First-principles data

## ZnGeN2 (space group R-3m)
vdW-DF-C09 results
remark: doubtful: it includes the strain energy of another functional's geometry
enthalpy of formation: -0.21 eV per atom

## Mo, P = 5 GPa
MACE-MPA-0 (machine-learned potential) results
average volume per atom: 15.4 Å^3/atom
experiment: Mo (Im-3m) at ambient pressure: volume 15.59 Å³/atom (diffraction)